First-principles data

Ba2ZnV2O8 in P21/c; LAK; lattice constant a: 7.976 Å; lattice constant b: 16.340 Å; lattice constant c: 6.214 Å; cell angle β: 90.42 degrees
CaC2-type SrC₂; vdW-DF2; lattice constant a: 4.178 Å; lattice constant c: 6.862 Å; vs lab value: a = 4.11, c = 6.68 Å (tetragonal)
alpha-KNO₃ in No. 62; r2SCANh; lattice constant a: 6.243 Å; lattice constant b: 5.411 Å; lattice constant c: 9.177 Å; vs lab value: a = 5.41 Å (oP20, on the paper's own axes)
pyrite-type OsTe₂; r²SCAN; lattice constant a: 6.441 Å; vs lab value: a = 6.382 Å (pyrite type)
monoclinic KSb in No. 14; HSE06; lattice constant a: 7.277 Å; lattice constant b: 6.994 Å; lattice constant c: 13.526 Å; cell angle β: 115.53 degrees; vs lab value: a = 7.156, b = 6.917, c = 13.355 Å (diffraction, on the paper's own axes)
Zn2Mo3O8 in P63mc; PBE0; lattice constant a: 5.742 Å; lattice constant c: 9.967 Å; vs lab value: a = 5.784, c = 9.9 Å (single crystal, single-crystal X-ray diffraction)
L10 TiRh; MS2; lattice constant a: 2.925 Å; lattice constant c: 3.417 Å; vs lab value: a = 2.988, c = 3.35 Å (diffraction)
PdPb2 in I4/mcm; BLYP; lattice constant a: 7.183 Å; lattice constant c: 6.155 Å; vs lab value: a = 6.84, c = 5.82 Å (CuAl2 type (C16))